First-principles data

| Compound | Symmetry | System | Theory | Computed lowest direct bandgap [eV] | measured |
|---|---|---|---|---|---|
| ordered In0.5Ga0.125Al0.375P | P-4m2, #115 | - | SCAN | 1.845 | - |
| α-zirconium nitride chloride | Pmmn, #59 | - | HSE06+D3(BJ) | 2.933 | ZrNCl (R-3m): smallest direct gap = 3.4 eV (at an unstated temperature, by optical absorption) |
| ordered In0.25Al0.75P0.25Sb0.75 | R3m, #160 | - | HSE06 | 1.434 | - |
| CuBC4N4 | P-43m | -3% uniaxial strain along [001] | GW (G₀W₀@LDA) | 5.321 | - |
| HfZr2S2Se4 | P3m1, #156 | under biaxial strain of +0.75% in the (0001) plane | PBE0 | 2.368 | - |
| Rb2TeBr6 (rubidium hexabromotellurate) | I4/m, #87 | - | PBEsol | 2.239 | - |
| Sc2InN3 | Immm, #71 | under biaxial strain of +1.6% in the (010) plane | GLLB-SC | 3.161 | - |
| ordered Sc0.4In0.4Al0.2N | R3m, #160 | pressure: 2 GPa | r2SCAN | 2.761 | - |
| Pb3MgSnS5 | R3m, #160 | - | LC-ωPBE | 4.536 | - |
| ordered Sr0.5Ca0.5O2 | C2, #5 | biaxially strained by +3% in the (001) plane, cell otherwise fixed | PBE0 | 6.149 | - |
| BeO | F-43m | - | HSE06 | 9.481 | BeO (wurtzite, P63mc): band gap = 10.63 eV (77 K, direct) |
| CaPb3Se4 | Cmmm, #65 | - | PBEsol | 0.490 | - |
| YSeF | P63/mmc | - | QSGW | 3.513 | - |
| Ba2TiPbO6 | Fm-3m, #225 | - | HISS | 3.743 | - |
| cubic double perovskite strontium aluminum tantalate | - | - | HSE06 | 5.229 | - |
| ordered AlSb0.25P0.75 | P21, #4 | - | r2SCAN+D3(BJ)-ATM | 0.920 | - |